Simulation summary

## CdAlS₂Cl [P2/m], at 1.5 GPa
PBEsol+D3(BJ) results
volume: 20.8 Å³ per atom

## Ga₂NP [P3m1], +2.4% uniaxial strain along [0001]
LDA results
volume: 15.5 Å³ per atom

## ScZrRu₃Ni₃ [P-4m2], at 7.5 GPa
PBEsol results
volume: 13.2 Å³ per atom

## MnP-type NiSi, -1.6% biaxial strain in the (010) plane
PBEsol results
volume: 11.7 Å³ per atom
experiment: unstrained NiSi (Pnma): volume = 12.15 Å³/atom (diffraction)

## MnFeCo₃Ni₃ [P-4m2]
SevenNet-l3i5 (machine-learned potential) results
volume: 11.0 Å³ per atom

## HfZr₂VN₄ [Pmm2], -2.4% uniaxial strain along [010]
PET-OMat-S (machine-learned potential) results
volume: 11.2 Å³ per atom

## ordered Zr₀.₂₅Ti₀.₇₅O₂ [C2/m], at 6 GPa
PBE results
volume: 10.9 Å³ per atom

## Ga₂Se₃ [R-3m]
PBE+D3(BJ) results
volume: 21.2 Å³ per atom
experiment: Ga2Se3 (Cc): volume = 24.56 Å³/atom (diffraction)

## ordered Cd₀.₅Hg₀.₅S [R3m]
rev-vdW-DF2 results
volume: 24.1 Å³ per atom

## LaTiO₃ [P3m1]
MACE-MPA-0 (machine-learned potential) results
volume: 13.6 Å³ per atom
experiment: LaTiO3 (Pm-3m): volume = 12.05 Å³/atom (diffraction)

## Na₃Ag₃O₂I₂ [P-4m2], -1% biaxial strain in the (001) plane
PBEsol results
volume: 19.1 Å³ per atom

## ZrTiN2 [R-3m]
PBEsol results
volume: 10.6 Å³ per atom

## BaSnCO [P3m1]
PBEsol results
volume: 20.4 Å³ per atom

## monoclinic InSe [C2/m]
revPBE+D3(BJ) results
volume: 25.3 Å³ per atom

## BaSrTi2O6 [Pmm2], +0.8% uniaxial strain along [001]
PET-MAD-S 1.6 (machine-learned potential) results
volume: 12.5 Å³ per atom

## CoNiSi₄ [C2/m], +1% biaxial strain in the (001) plane
LDA results
volume: 12.6 Å³ per atom

## Hf₃W₃Sb₂ [R32]
r2SCAN results
volume: 18.6 Å³ per atom

## CuSbF₄ [Cmmm], at 12 GPa
PET-OMat-S (machine-learned potential) results
volume: 13.3 Å³ per atom

## cubic antiperovskite Sr₃PbO
PBEsol results
volume: 26.8 Å³ per atom
experiment: volume = 27.32 Å³/atom (diffraction)

## ordered ScIn₀.₅Ga₀.₅Se₃ [R3]
PBEsol results
volume: 23.6 Å³ per atom

## CuPt-ordered In₀.₅Ga₀.₅As [R3m]
PBE results
volume: 26.7 Å³ per atom

## Pt2Ge [P63/mmc]
PBE results
volume: 15.9 Å³ per atom

## ScTaC2 [R-3m]
PBEsol results
volume: 11.5 Å³ per atom

## Sn₃S₂Se [P-3m1]
PET-OMAD-S (machine-learned potential) results
volume: 24.5 Å³ per atom